Computed values

Crystal & Space group & Case & Functional & Remark & Result & lab value \\
\hline
MgSi(BO$_{3}$)$_{2}$ & R-3 & - & r2SCAN+U & - & calculated smallest direct band-gap energy E$_{g}$,dir 6.94 eV & - \\
WOF$_{6}$ & Cm & (110) surface plane & r2SCAN+U+rVV10 & - & surface energy σ 0.09 J m-2 & - \\
CaAlZr$_{6}$N$_{8}$ & R3m & - & r²SCAN & - & reflectance difference between polarizations at 800 nm 0 points & - \\
CaBe$_{2}$Ge$_{2}$ & P4/nmm & - & r²SCAN & - & ΔE$_{f}$ -0.31 eV/atom & - \\
ZrWO$_{5}$ & P4/n & - & r2SCAN+U & - & magnetic moment per atom 0.00 μB/atom & - \\
InSiAs & Imm2 & - & r2SCAN+rVV10 & - & r2SCAN Boltzmann-transport lattice thermal conductivity κ$_{l}$ along the best-conducting direction at 300 K 22.25 W m-1 K-1 & - \\
MgHgSb$_{4}$ & F222 & - & HSE & - & calculated smallest direct band-gap energy E$_{g}$,dir 0.70 eV & - \\
ZnSiAs$_{2}$ & I2$_{1}$2$_{1}$2$_{1}$ & carriers: holes & HSE & - & HSE06 hole effective mass along the lightest direction 0.36 m0; maximum effective mass of holes over all directions with the HSE06 hybrid functional 0.49 m0; assured m*$_{DOS}$,h (HSE06) 0.38 m0; valence band complexity factor N$_{v}$*K* from HSE06 0.9; assured hole Fermi surface complexity factor (HSE06) 0.9; min[E$_{VB1}$(k) − E$_{VB2}$(k)] for the top two valence bands near the VBM (HSE06) 0.05 eV & - \\
ZnGa$_{2}$GeN$_{4}$ & I-42m & temperature: 300 & Boltzmann equation in r2SCAN & - & mean κ$_{lat}$ at T = 300 K obtained by solving the phonon Boltzmann equation with r2SCAN force constants 88.62 W m-1 K-1; smallest principal value of the lattice thermal conductivity tensor at 300 K calculated with the r²SCAN functional 87.0 W m-1 K-1; max/min LTC anisotropy at 300 K (DFT-r2SCAN + BTE) 1.06; average frequency-normalised phonon linewidth at 300 K (Boltzmann transport, r2SCAN) 0.39 %; proportion of κ$_{L}$ due to wave-like phonon tunnelling at 300 K (Boltzmann equation, r2SCAN) 0.20 % & - \\
PTeI & R3m & - & HSE06+D3 & - & calculated smallest direct band-gap energy E$_{g}$,dir 1.26 eV; calculated E$_{g}$ (with SOC) 0.75 eV; theoretical density 5.70 g cm⁻³; formation energy ΔE$_{cp}$ relative to the most competing phases 127 meV atom⁻¹ & - \\
TiNbRu$_{2}$ & Fm-3m & (110) surface plane & GGA-PBEsol & - & work function Φ 4.49 eV & - \\
defect chalcopyrite CdGa$_{2}$Te$_{4}$ & - & - & a fit to the RPA's screening (on r2SCAN's bands) & - & inverse screening radius 1.15 Å⁻¹ & - \\
CdIn$_{2}$GeAs$_{4}$ & I-4 & (102) surface plane & r2SCAN+rVV10 & - & surface energy σ 0.68 J m-2 & - \\
Er2HfS5 & C2/m & - & HSE & 4f levels left out & calculated smallest direct band-gap energy E$_{g}$,dir 2.24 eV & - \\
VBO$_{4}$ & I-4 & temperature: 300 & Boltzmann equation in the hybrid HSE06 & - & average phonon broadening relative to mode frequency at 300 K from the BTE with the HSE06 hybrid functional 14.82 % & - \\
TaIr3H & Pm-3m & - & SCAN & - & ΔE$_{f}$ -0.42 eV/atom & - \\
Mg$_{3}$Pd$_{6}$Sn & P4/mmm & (115) surface plane & GGA-PBEsol & - & work function Φ 4.45 eV & - \\
Rb$_{2}$V$_{2}$WTeO$_{12}$ & C2 & - & r2SCAN+U & - & theoretical density 5.00 g cm⁻³; formation energy ΔE$_{cp}$ relative to the most competing phases 1 meV atom⁻¹ & - \\
Mg$_{4}$Zr$_{3}$N$_{7}$ & R3 & - & r²SCAN & - & ρ$_{ph}$(300 K) along the best-conducting direction (r2SCAN) 63.16 micro-ohm cm; ratio of the largest to the smallest principal resistivity calculated with r2SCAN 1.03; electrical resistivity due to phonon scattering at 77 K, calculated with Ziman's formula and the r2SCAN functional 3.55 micro-ohm cm; phonon-limited TCR at 300 K 0.476 % per K; electron transport lifetime τ$_{tr}$ at 300 K (Drude model, r2SCAN) 18.6 fs; plasma energy ħω_p (r2SCAN) 2.03 eV & - \\
GaSe & Pnnm & - & r2SCANh & without LO-TO splitting & maximum zone-center phonon frequency (no LO-TO splitting) 303 1/cm & GaSe (ε, P-6m2): highest zone-centre phonon 307.8 cm⁻¹ (single crystal, 298 K, A1', highest Raman-active mode, Raman scattering) \\
Al2 C2 Sm1 & P-3m1, trigonal & - & r²SCAN & - & photon-energy span of the hyperbolic band 1.20 eV; chroma 4; CIELAB lightness 56; CIE a* -1; color coordinate b* -4; lowest of the three principal plasma energies 1.82 eV & - \\
KRhTe2 & R-3m & - & HSE & - & calculated smallest direct band-gap energy E$_{g}$,dir 1.37 eV; calculated E$_{g}$ (with SOC) 0.64 eV & - \\
SiO$_{2}$ & P6$_{1}$ & - & r²SCAN & - & ΔE$_{f}$ -3.05 eV/atom & SiO2 (phase not stated): formation enthalpy -909 kJ/mol (from combustion enthalpy of the element) \\
BHS & P6$_{3}$mc & - & HSE06+D3 & - & calculated smallest direct band-gap energy E$_{g}$,dir 5.55 eV; theoretical density 2.00 g cm⁻³; formation energy ΔE$_{cp}$ relative to the most competing phases 35 meV atom⁻¹ & - \\
Ba$_{4}$NiO$_{5}$ & P4/nmm & - & derived from displacements and Berry phases for the dielectric response (r2SCAN) & - & lowest polar phonon frequency 31 1/cm & - \\
ThAsH & P-6m2 & temperature: 300 & r²SCAN & - & κ$_{L}$ along c at 300 K (r2SCAN-BTE) 21.69 W m-1 K-1 & - \\
Ti4NbC3N2 & I4/mmm & (001) surface & r²SCAN & - & work function Φ 2.86 eV & - \\
La3Ag & Pm-3m & (221) surface & r2SCAN+rVV10 & - & surface energy σ 0.82 J m-2 & - \\
CaSn$_{3}$Te$_{4}$ & R3m & - & r2SCAN+rVV10 & - & magnetic moment per atom 0.00 μB/atom & - \\
chalcopyrite MgSiN$_{2}$ & - & temperature: 300 & Boltzmann equation in PET-MAD, on a structure that the potential relaxed and DFT didn't & - & fractional contribution of the wave-like channel to κ$_{ph}$ at T = 300 K from the BTE using a machine-learning potential (MLP) 0.76 %; fractional four-phonon scattering rate Γ$_{4}$/Γ$_{tot}$ of heat-carrying phonons at 300 K from the Boltzmann transport equation (BTE) using an ML interatomic potential 2.0 %; MLIP-BTE mean free path Λ$_{50}$ at 50% thermal conductivity accumulation at 300 K 107.7 nm; BTE-calculated a-axis lattice thermal conductivity κ$_{L}$ at T = 300 K using a machine learning potential (MLP) 56.60 W m-1 K-1; b-axis lattice thermal conductivity at 300 K (machine-learned interatomic potential, phonon BTE) 56.60 W m-1 K-1; κ$_{L}$ along c at 300 K (MLIP-BTE) 51.54 W m-1 K-1 & MgSiN2 (Pna21): thermal conductivity 23 W/(m K) (polycrystal, 300 K), thermal conductivity 23 W/(m K) (ceramic, 300 K) \\
Bi$_{3}$SbAs$_{2}$ & Cm & - & r²SCAN & - & mean atomic volume 30.7 A^3/atom & - \\
RuSb$_{2}$Te & P2$_{1}$/c & (010) surface plane & r²SCAN & - & surface energy σ 0.80 J m-2 & - \\